Simulation summary

crystal & space group & case & functional & volume per atom [A^3/atom] & measured \\
\hline
Rh & Fm-3m & - & PBEsol & 13.6 & volume = 13.75 Å³/atom (diffraction) \\
tetragonal ordered In$_{0.5}$Ga$_{0.5}$N & P-4m2, tetragonal & -3% (001) biaxial strain & PBE & 13.4 & - \\
hexagonal MoSeTe & P6$_3$mc, hexagonal & +1.6% (0001) biaxial strain & PBE+D3(BJ) & 22.2 & - \\
tetragonal LaLuGa$_2$O$_6$ & I-42m, tetragonal & - & PBEsol & 11.1 & - \\
In2GaAlAs4 & Cm & - & MACE-MPA-0+D3(BJ) (machine-learned potential) & 25.6 & - \\
orthorhombic Ru$_3$IrO$_8$ & Cmmm, orthorhombic & +2% (010) biaxial strain & PBE & 11.1 & - \\
Ga5PAsSb3 & R3m & - & PBE+D3(BJ) & 26.1 & - \\
orthorhombic ordered Sb$_2$S$_{1.5}$Te$_{1.5}$ & Immm, orthorhombic & at a pressure of 8 GPa & LDA & 22.9 & - \\
monoclinic FePdB & Cm, monoclinic & - & PBE & 10.7 & - \\
orthorhombic CoPtNi & Imm2, orthorhombic & uniaxial strain ∥ [100]: +0.75% & EAM (force field) & 12.0 & - \\
hexagonal Hf$_3$Ti$_6$Cr$_4$Ni & P6$_3$/mmc, hexagonal & - & PBE & 16.2 & - \\
BiTaO4 & Cmmm & started as P2/m & PBE & 14.5 & BiTaO4 (Pnna): volume = 13.72 Å³/atom (diffraction) \\
Sc2HfO5 & Cmc21 & - & PBE & 13.7 & - \\
monoclinic MnSiCO & Cm, monoclinic & +1.5% (001) biaxial strain & MACE-MPA-0 (machine-learned potential) & 12.1 & - \\
orthorhombic ordered Ta$_{1.5}$Nb$_{1.5}$Al$_2$ & Amm2, orthorhombic & - & PBE & 17.1 & - \\
TiAsCl & P3m1 & -1% biaxial strain in the (0001) plane & LDA & 19.2 & - \\
monoclinic Hg$_2$ZnSe$_3$ & C2, monoclinic & - & PBE & 27.2 & - \\
Zr3Al3C5 & P63/mmc & +3% uniaxial strain along [0001] & r2SCAN & 12.4 & - \\
orthorhombic In$_2$GaAs$_3$ & Imm2, orthorhombic & - & MACE-MPA-0 (machine-learned potential) & 27.7 & - \\
tetragonal TiRuIrAl & P4mm, tetragonal & uniaxial strain ∥ [110]: -1% & r2SCAN & 14.0 & - \\
trigonal ordered Ga$_{0.75}$Al$_{0.25}$As & P3m1, trigonal & - & GFN1-xTB (tight binding) & 23.4 & - \\
fluorite-type PtIn$_2$ & - & - & PBEsol & 21.6 & volume = 21.48 Å³/atom (diffraction) \\
orthorhombic AlBN$_2$ & Pmma, orthorhombic & - & rev-vdW-DF2 & 11.7 & - \\
orthorhombic MgEuAg & Pnma, orthorhombic & - & PBE+U & 27.4 & - \\
tetragonal ordered CoGe$_{0.4}$Si$_{0.6}$ & P4/mmm, tetragonal & - & PBEsol & 11.0 & - \\
monoclinic PbSi$_{11}$ & Cm, monoclinic & - & GFN1-xTB (tight binding) & 23.3 & - \\
orthorhombic ordered Hf$_{0.25}$Ti$_{1.75}$N & Imm2, orthorhombic & - & GFN1-xTB (tight binding) & 12.5 & - \\
rhombohedral Li$_3$Fe$_3$PdO$_8$ & R-3m, rhombohedral & -1.6% (0001) biaxial strain & MACE-MPA-0 (machine-learned potential) & 10.3 & - \\
tetragonal ordered Ge$_{0.5}$Sn$_{0.5}$Se & P4mm, tetragonal & - & rev-vdW-DF2 & 25.8 & - \\
TiSiO4 & I-4 & - & rigid-ion Morse (force field) & 20.0 & - \\
SiO2 & P6422 & -1.2% biaxial strain in the (11-20) plane & PBEsol & 13.6 & unstrained SiO2 (P6222): volume = 13.23 Å³/atom (diffraction) \\
Ni2PdIn3 & Cmmm & - & WC & 18.1 & - \\